Calculated properties

[PBEsol] C2Si2SnTi [P3m1, trigonal], under 8 GPa: lattice constant a = 3.038 Å, lattice constant c = 10.08 Å, density = 5.083 g/cm³, mean distance to the nearest neighbour = 2.031 Å, shortest distance from C to its first shell of neighbours = 1.851 Å, longest distance from C to its first shell of neighbours = 1.876 Å
[PBEsol] Ge4Si3 [R3m, rhombohedral], biaxially strained by -3.6% in the (0001) plane: lattice constant a = 3.789 Å, lattice constant c = 68.48 Å, density = 4.385 g/cm³, mean distance to the nearest neighbour = 2.353 Å, shortest distance from Ge to its first shell of neighbours = 2.347 Å, longest distance from Ge to its first shell of neighbours = 2.438 Å
[PBE+D3(BJ)] HfS2Se2Zr [P-3m1, trigonal], biaxially strained by +2% in the (0001) plane: lattice constant a = 3.741 Å, lattice constant c = 11.72 Å, density = 5.752 g/cm³, mean distance to the nearest neighbour = 2.626 Å, shortest distance from S to its first shell of neighbours = 2.567 Å, longest distance from S to its first shell of neighbours = 2.567 Å
[PBEsol] NbP2Ta [Cm, monoclinic], biaxially strained by -0.8% in the (010) plane: lattice constant a = 11.68 Å, lattice constant b = 3.334 Å, lattice constant c = 9.882 Å, density = 9.060 g/cm³, mean distance to the nearest neighbour = 2.507 Å, shortest distance from Ta to its first shell of neighbours = 2.503 Å
[PBE+U] AgGd2O6Ru [P2_1/c, monoclinic]: lattice constant a = 5.488 Å, lattice constant b = 5.945 Å, lattice constant c = 9.667 Å, β of the conventional cell = 122.0 °
[LDA] CdHgS3Zn [Imm2, orthorhombic]: lattice constant a = 3.958 Å, lattice constant b = 3.965 Å, lattice constant c = 17.10 Å, density = 5.874 g/cm³, mean distance to the nearest neighbour = 2.410 Å
[r²SCAN] titanium orthosilicate (TiSiO4) [C2, monoclinic], ε_[001] = +1.5%, uniaxial: lattice constant a = 9.105 Å, lattice constant b = 5.145 Å, lattice constant c = 9.189 Å, density = 2.161 g/cm³, mean distance to the nearest neighbour = 1.693 Å, shortest distance from Si to its first shell of neighbours = 1.614 Å
[PBE] K2AgLuCl6 [Fm-3m], at 4 GPa: lattice constant a = 10.21 Å, density = 3.578 g/cm³, mean distance to the nearest neighbour = 2.744 Å, shortest distance from K to its first shell of neighbours = 3.611 Å, longest distance from K to its first shell of neighbours = 3.611 Å, change in volume = -10.93 %
[PBEsol] O6RuSnSr2 [I4/m, tetragonal], biaxially strained by +0.8% in the (001) plane: lattice constant a = 5.631 Å, lattice constant c = 8.072 Å, density = 6.370 g/cm³, mean distance to the nearest neighbour = 2.112 Å, shortest distance from Sn to its first shell of neighbours = 2.063 Å, longest distance from Sn to its first shell of neighbours = 2.066 Å
[PBE] PtPd2NiSi4 [Pm], +2.4% biaxial strain in the (100) plane: lattice constant a = 5.412 Å, lattice constant b = 3.572 Å, lattice constant c = 6.155 Å, density = 8.081 g/cm³, mean distance to the nearest neighbour = 2.411 Å, shortest distance from Pt to its first shell of neighbours = 2.490 Å
[PBEsol] BrPbS2Sb [C2/m, monoclinic], ε_[100] = +1%, uniaxial: lattice constant a = 13.84 Å, lattice constant b = 3.968 Å, lattice constant c = 10.09 Å, density = 5.674 g/cm³, mean distance to the nearest neighbour = 2.717 Å, shortest distance from Pb to its first shell of neighbours = 2.903 Å
[PBEsol] zinc-blende cadmium telluride [F-43m, cubic], ε_[111] = -0.5%, uniaxial: lattice constant a = 6.489 Å, density = 5.835 g/cm³, mean distance to the nearest neighbour = 2.808 Å, shortest distance from Te to its first shell of neighbours = 2.808 Å, longest distance from Te to its first shell of neighbours = 2.811 Å, mean transverse strain = 0.148 %; vs measured: unstrained CdTe (F-43m): a = 6.477 Å, density 5.85 g/cm³ (300 K)
[r²SCAN+D3(BJ)] MoSe8TiW2 [Pmm2, orthorhombic], biaxially strained by -1% in the (010) plane: lattice constant a = 3.296 Å, lattice constant b = 12.95 Å, lattice constant c = 5.755 Å, density = 7.729 g/cm³, mean distance to the nearest neighbour = 2.522 Å, shortest distance from W to its first shell of neighbours = 2.519 Å
[r²SCAN] In2AlAsSb2 [P3m1], +3% biaxial strain in the (0001) plane: lattice constant a = 4.577 Å, lattice constant c = 10.71 Å, density = 4.915 g/cm³, mean distance to the nearest neighbour = 2.691 Å, shortest distance from Al to its first shell of neighbours = 2.672 Å, longest distance from Al to its first shell of neighbours = 2.758 Å
[rVV10] PtSe4W [P2/m, monoclinic], under 1 GPa: lattice constant a = 5.554 Å, lattice constant b = 3.598 Å, lattice constant c = 6.635 Å, density = 8.704 g/cm³, mean distance to the nearest neighbour = 2.567 Å, shortest distance from Se to its first shell of neighbours = 2.554 Å
[LDA] MoTi [Cmmm, orthorhombic], ε_[001] = +3%, uniaxial: lattice constant a = 3.081 Å, lattice constant b = 4.538 Å, lattice constant c = 4.329 Å, density = 7.892 g/cm³, mean distance to the nearest neighbour = 2.657 Å, shortest distance from Ti to its first shell of neighbours = 2.657 Å